Calculated properties

[DFT (PBE)] barium titanium tin oxide Ba₂TiSnO₆ in No. 225, Ni incorporated on the Sn sublattice, 1 in 4: a = 8.139 Å, average bond length at the dopant site (6 nearest neighbors) = 2.000 Å, lattice volume change on a per-atom basis = -2.125 %
[DFT (r2SCAN)] yttrium boride YB₆ in No. 221: atomic volume = 9.8 Å³ per atom
[PBE+D3(BJ)] tungsten tantalum sulfide WTaS₄ in No. 187: a = 3.227 Å, cell length c = 12.03 Å
[PW91] Co, (111) surface slab, about 8 Å thick, with Pd for the outermost Co: net magnetization = 0.95 μB/atom
[DFT (PBE)] ordered AlSb₀.₂₅As₀.₇₅ in No. 215: effective mass of electrons = 0.13 m_0
[vdW-DF-cx] 1T-HfS2 in P-3m1, sheet, 1 layer: ionization potential = 6.29 eV
[BLYP] ordered In₀.₇₅Al₀.₂₅N in No. 156 (remark: doubtful: the gap is so narrow that the bands may be crossed or inverted): computed bandgap energy = 0.14 eV
[PBE+U] Mg3Zn2O5 in C2/m, (100) surface, 17.3 Å film (remark: doubtful: it includes the strain energy of another functional's geometry): specific surface energy = 2.55 J m-2
[rigid-ion Morse (force field)] ordered BaZr₀.₅Ti₀.₅O₃ in No. 225: ω_max(Γ) of the simulation cell = 856.4 cm^-1
[DFT (PBEsol)] ordered Sc₀.₅In₀.₅N in No. 166: elastic stiffness constant C13 = 106.5 GPa, elastic stiffness constant C33 = 363.9 GPa, elastic stiffness constant C44 = 88.43 GPa
[rev-vdW-DF2] Hg₂SO₄ in No. 13: hole eff. mass (directional harmonic avg.) = 0.498 m_0
[optB88-vdW] MoReS4 in Pmma, sheet, 1 layer: cleavage energy E_cl = 0.51 J m-2
[DFT (PBE)] SiGe3O8 in P3m1 (remark: doubtful: the cell and its end members may not have kept one structure): excess enthalpy over a mechanical mixture of P63/mmc SiO₂ and P63/mmc GeO₂ = 10.57 meV atom⁻¹
[DFT (PBE)] iron nickel arsenide Fe₃NiAs₈ in No. 10: atomic volume = 15.6 Å³ per atom
[DFT (PBE)] (110)-oriented rock-salt HfC surface, 4.9 Å film: average distance from each atom to its closest neighbor = 2.269 Å, film thickness t from the outermost nuclear positions = 3.187 Å, minimum distance between any two atoms = 2.248 Å
[DFT (PBEsol)] ordered Sn₀.₂₅Si₀.₅Ge₀.₂₅O₂ in No. 1, neutral vacancy on the O sublattice (site 6 of 8), 24-atom cell, from the pure elements: defect formation energy = 3.92 eV
[AM05] (100)-oriented ordered Sc₀.₇₅In₀.₂₅N surface in No. 139, 11.3 Å film: conduction band minimum below the vacuum level = 2.53 eV
[hybrid DFT (HSE06)] wurtzite ZnTe in P63mc, (11-20) surface, 4.4 Å film: computed lowest direct bandgap = 3.515 eV; vs experiment: ZnTe (P63mc): optical gap = 3.13 eV (nanostructure, 1.5 nm, (11-20) face, UV-Vis absorption)
[PBE+D3(BJ)] HfSSe in No. 156, neutral vacancy on the Hf sublattice, under +1.5% of biaxial strain in the (0001) plane, 27-atom cell: computed max. energy gap near E_F = 1.157 eV, computed occupied-unoccupied gap = 1.157 eV
[DFT (PBE)] Ta₂Co intermetallic in No. 140, under -1% of biaxial strain in the (001) plane: a = 6.065 Å, cell length c = 5.015 Å; vs experiment: unstrained Ta2Co (I4/mcm): a = 6.116, c = 4.969 Å (diffraction)
[DFT (PBEsol)] B2 RuAl in Pm-3m, (110) surface, 16.8 Å film: work function = 4.82 eV
[PET-OMat-S+D3(BJ) (machine-learned potential)] In4P2AsSb in Pm: formation energy from the elements = -0.10 eV/atom
[DFT (PBE)] ruthenium cobalt silicide RuCoSi₄ in No. 12, (110) face, 7.1 Å film (remark: doubtful: it includes the strain energy of another functional's geometry): specific surface energy = 1.73 J m-2
[r²SCAN0+D4] K2Na3Cl5 in I4/mmm, (100) surface, 6.3 Å film: computed lowest direct bandgap = 6.484 eV